bunsenite (NiO) | revTPSS (remark: without LO-TO splitting) | highest zone-center phonon frequency: 389 cm-1; vs expt.: highest zone-centre phonon 399 cm⁻¹ (at room temperature, by infrared reflectivity, on a single crystal)
zinc-blende HgSe in F-43m | BLYP (remark: without LO-TO splitting) | highest zone-center phonon frequency: 96 cm-1; vs expt.: highest zone-centre phonon 133 cm⁻¹ (90 K, Raman scattering)
BiCu₃S₃ in P2₁2₁2₁ | r²SCAN0 (remark: without LO-TO splitting) | highest zone-center phonon frequency: 349 cm-1; vs expt.: BiCu3S3 (P212121): highest zone-centre phonon 331 cm⁻¹ (film, Raman)
rock-salt AgBr in Fm-3m | PET-OMat, harmonic, on a structure that the potential relaxed and DFT didn't (remark: without LO-TO splitting) | highest zone-center phonon frequency: 70 cm-1; vs expt.: highest zone-centre phonon 85 cm⁻¹ (25 K, far-infrared reflection)
CGeV₂ MAX phase | AM05 (remark: without LO-TO splitting) | highest zone-center phonon frequency: 707 cm-1
chalcostibite CuS₂Sb in Pnma | hybrid DFT (HSE06) (remark: without LO-TO splitting) | highest zone-center phonon frequency: 349 cm-1; vs expt.: CuS2Sb (chalcostibite, Pnma): highest zone-centre phonon 335 cm⁻¹ (film, Raman)
hexagonal CdSe | r²SCAN+rVV10 (remark: without LO-TO splitting) | highest zone-center phonon frequency: 188 cm-1
pyrochlore Y2Ti2O7 in Fd-3m | B3LYP (remark: without LO-TO splitting) | highest zone-center phonon frequency: 781 cm-1
cubic SZn | r²SCAN0 (remark: without LO-TO splitting) | highest zone-center phonon frequency: 279 cm-1; vs expt.: highest zone-centre phonon 277 cm⁻¹ (Raman scattering at room temperature)
cubic AlN in F4̄3m | DFT (r2SCAN) (remark: without LO-TO splitting) | highest zone-center phonon frequency: 664 cm-1; vs expt.: AlN (F-43m): highest zone-centre phonon 646 cm⁻¹ (film, infrared spectroscopic ellipsometry)
O₄PTm in I4₁/amd | RPBE (remark: without LO-TO splitting) | highest zone-center phonon frequency: 999 cm-1; vs expt.: highest zone-centre phonon 1065 cm⁻¹ (single crystal, 295 K, polarised Raman scattering)
rutile F₂Mg | r²SCANh (remark: without LO-TO splitting) | highest zone-center phonon frequency: 523 cm-1; vs expt.: highest zone-centre phonon 515 cm⁻¹ (polarized Raman scattering at room temperature)